With r2SCAN, we obtain for ordered In₂As₀.₅P₀.₅Bi [I4̄] ((001) biaxial strain, ε = +1.5%) a lowest optical phonon at the zone centre (negative if imaginary) of 36.12 cm⁻¹.
With r2SCAN, we obtain for AuAlS2 [R-3m] (+1% biaxial strain in the (0001) plane) a strain normal to the (0001) plane of -0.294 %.
Calculations on CsRb2MnO4 [I-4] with HISS yield a calculated band gap of 4.37 eV.
With PBEsol, we obtain for baddeleyite-type hafnium oxide (uniaxial strain ε = -3.6% along [100]) a calculated smallest direct gap of 4.222 eV. As measured, unstrained HfO2 (monoclinic, P21/c) has a smallest direct gap of 5.61 eV (powder, 300 K, diffuse reflectance).